DFT results

orthorhombic MgAu₂P in Cmcm | PBEsol | calculated E_gap: 0.00 eV
monoclinic TiSi₃O₈ in C2/m | r²SCAN | m_h* (harmonic average over directions): 1.455 m_e
rhombohedral AuGaOTe in R3m, under an applied pressure of 2 GPa | PBE (remark: doubtful) | avg. Fermi velocity v_F: 8.569 10⁵ m/s
hexagonal Na₂CuNbO₄ in P6̄m2, under an applied pressure of 3 GPa | PBE | lattice parameter a: 3.470 Å | cell parameter along the c axis: 10.09 Å | ρ: 4.207 g cm⁻³ | nearest-neighbor distance averaged over all atoms: 2.020 Å | shortest bond length from O to its first coordination sphere: 1.882 Å | longest O–X distance (X = first-shell neighbor): 2.003 Å
MgB2I8 in P-3m1 | HSE06@PBE | calculated smallest valence-to-conduction band gap at the same k-point: 1.750 eV
cubic perovskite CaHfO3 in Pm-3m, at 6 GPa | GW (G₀W₀@LDA) | calculated smallest valence-to-conduction band gap at the same k-point: 6.135 eV
cubic sodium magnesium fluoride in Pm3̄m | r²SCAN | modulus of rigidity (Hill average): 48.33 GPa | isotropic Young's modulus in the Voigt–Reuss–Hill (VRH) scheme: 120.5 GPa | relative energy E_rel (reference: Pnma structure): 50.52 meV atom⁻¹ | ν (Hill average): 0.246 | v_L (polycrystal): 6.981 km/s [experimental value: NaMgF3 (Pnma): shear modulus = 46.7 GPa (single crystal, Brillouin spectroscopy)]
rhombohedral ordered In₀.₅Ga₀.₅P₀.₅As₀.₅ in R3m, (0001) biaxial strain, ε = -0.75% | PET-MAD-S 1.6 (machine-learned potential) | V/N: 24.0 A^3/atom